{"formula": "ferroelectric LN", "sg": "R3c", "observed": "C33 = 245 GPa (single crystal), C44 = 59.84 GPa (296 K, ultrasonic velocities), C66 = 72.977 GPa (single crystal, constant electric field, ultrasonic)", "xc": "r2SCAN+D4", "C33 [GPa]": 245, "C44 [GPa]": 62.4, "C66 [GPa]": 73.8}
{"formula": "CuSO4·5H2O", "sg": "P-1", "observed": "a = 5.968, b = 6.096, c = 10.637 Å (single crystal, 100 K, single-crystal X-ray diffraction, on the paper's own axes)", "xc": "r²SCAN", "lattice constant a [angstrom]": 5.956, "b-axis length [angstrom]": 6.024, "unit-cell parameter c [angstrom]": 10.683, "unit-cell parameter α [°]": 77.43, "β angle [°]": 82.29}
{"formula": "tetragonal Mn2Sb", "sg": "P4/nmm", "observed": "ordered moment = 3.87 μB (Cu2Sb type, for Mn, Mn II site)", "xc": "vdW-DF3-opt2", "spin magnetic moment of Mn [μ_B]": 3.14}
{"formula": "rocksalt thulium monoarsenide", "observed": "a = 5.711 Å (NaCl type)", "xc": "revTPSS", "lattice constant a [angstrom]": 5.688}
{"formula": "kagome metal Bi₅CsTi₃", "xc": "BEEF-vdW", "average volume per atom [Å^3/atom]": 33}
{"formula": "γ-tungsten oxide (W₁₈O₄₉)", "observed": "formation enthalpy = -13800 kJ/mol (monoclinic)", "xc": "r2SCAN+D3", "heat of formation [eV per atom]": -2.3}
{"formula": "half-Heusler BiGdPd", "xc": "AM05", "C33 [GPa]": 138, "C44 [GPa]": 39.7, "C66 [GPa]": 39.7}
{"formula": "rock-salt RbCl", "sg": "Fm-3m", "case": "on the r2SCAN+rVV10 structure", "observed": "band gap = 8.29 eV", "xc": "mBJ", "computed smallest direct gap [eV]": 8.15}
{"formula": "lacunar spinel GaNb₄S₈", "xc": "r2SCAN+D3", "heat of formation [eV per atom]": -1.2}
{"formula": "orthopyroxene manganese metagermanate", "xc": "LDA", "remark": "in its own antiferromagnetic order", "magnetic moment [μB per atom]": 0.0}
{"formula": "orthorhombic InBr (indium monobromide)", "sg": "Cmcm", "xc": "HSEsol", "remark": "of the electrons alone, at long wavelengths", "index of refraction": 2.70, "optical birefringence": 0.318}
{"formula": "B2 ScIr", "sg": "Pm-3m", "observed": "a = 3.206 Å (diffraction)", "xc": "PBE", "lattice constant a [angstrom]": 3.229}
{"formula": "cubic LiI (lithium iodide)", "sg": "Fm-3m", "observed": "a = 6 Å (rock salt, X-ray diffraction)", "xc": "HSEsol", "lattice constant a [angstrom]": 5.928}
{"formula": "Tl-2212 (Tl2212)", "xc": "optB88-vdW", "spin magnetic moment of Cu [μ_B]": 0.00}
{"formula": "monoclinic hafnium dioxide", "sg": "P2₁/c", "observed": "a = 5.117, b = 5.175, c = 5.291 Å (on the paper's own axes)", "xc": "revTPSS", "lattice constant a [angstrom]": 5.099, "b-axis length [angstrom]": 5.217, "unit-cell parameter c [angstrom]": 5.264, "β angle [°]": 99.28}
{"formula": "A15 AuTi₃", "xc": "OFR2", "magnetic moment [μB per atom]": 0.0}